Calculated properties

r2SCAN+rVV10 run on (001)-oriented AgYS4 surface (P4/nbm), against: TiO2 finished: semilocal ionisation energy = 3.89 eV, semilocal electron affinity = 2.91 eV
DFT-r2SCAN run on Al5ZnRh6 (Immm) finished: formation energy = -1.09 eV per atom
r2SCAN+rVV10 run on InBr (indium monobromide) (Cmcm) finished: volume = 31.1 Å³ per atom [experiment: volume 32.67 Å³/atom (diffraction)]
r2SCAN+rVV10 run on BiRu4Zr3 (R-3m) finished: formation energy = -0.48 eV per atom
derived from HSE06, and from the study of doping limits (r2SCAN, against HSE06's band edges) run on LaSbS3 (Pna2_1) finished: span between the two doping limits = 0.95 eV
r2SCAN+rVV10 run on PtSrO3 (Pnma) finished: calculated band gap = 2.27 eV
HSE06+D3 run on ZnYAsS (P3m1) finished: net magnetic moment = 0.00 μB per atom
r2SCAN+rVV10 run on BaSnAs2 (I-42d), (001) surface finished: surface energy = 0.65 J/m²
an estimate of Ce³⁺'s light (PBEsol ΔSCF and a learned potential's force constants) run on CaAl2O4 (calcium monoaluminate) (P2_1/m) finished: estimated Stokes shift of Ce³⁺ = 0.17 eV, estimated width of each of Ce³⁺'s two emission bands at 300 K = 175 meV
a learned potential (on structures that it relaxed and DFT didn't) run on α-bismuth trioxide, ion: O, by: vacancy, directions: 1 finished: migration barrier for O by vacancies along the easiest path, by a learned potential = 0.92 eV
r2SCAN, against HSE06's band edges run on Al2GaAgS5 (P2_1), P-on-S substitution (P_S) finished: defect's acceptor level, above the valence-band top = 0.78 eV, defect's deepest level, from the nearer band edge = 0.78 eV, peak energy of the acceptor's emission = 1.75 eV, defect's classical barrier to capture = 2.48 eV
DFT-r2SCAN run on BiSc3O6 (Ia-3) finished: shear modulus = 68 GPa, Young's modulus = 179 GPa
r2SCAN+U run on Al2Ni9Zn11Li2O24 (P-3m1) finished: formation energy = -1.68 eV per atom
HSEsol run on TcZr7Pb8O24 (R3) finished: volume = 13.8 Å³ per atom
DFT-r2SCAN run on Ag6HfY (P4mm) finished: bulk modulus = 100 GPa
DFT-r2SCAN run on PdCd15Te15 (Pmn2_1) finished: net magnetic moment = 0.00 μB per atom
DFT-r2SCAN run on (02-21)-oriented Rh3Y surface (R-3m) finished: surface energy = 1.98 J/m²
DFT-r2SCAN run on GeSi8 (I4_1/amd), neutral vacant Si site (Va_Si), Si-rich growth conditions finished: formation energy = 3.87 eV
DFT-r2SCAN run on monoclinic Al2Gd4O9 finished: volume = 14.1 Å³ per atom
the study of doping limits (r2SCAN, against HSE06's band edges) run on Zn5MgO6 (Cmc2_1) finished: n-type doping limit below the conduction-band bottom = -1.72 eV, p-type doping limit above the valence-band top = 0.18 eV
DFT-r2SCAN run on chalcopyrite ZnGeP2 (I-42d), (101) surface finished: surface energy = 0.94 J/m²
DFT-r2SCAN run on NbInRa2O6 (Fm-3m) finished: shear modulus = 84 GPa, Young's modulus = 213 GPa
HSE06+D3 run on Al2Zn3LiCsTe7 (P222_1) finished: formation energy = -0.69 eV per atom
r2SCAN+rVV10 run on TmLaP2S2 (Pnma) finished: formation energy = -1.86 eV per atom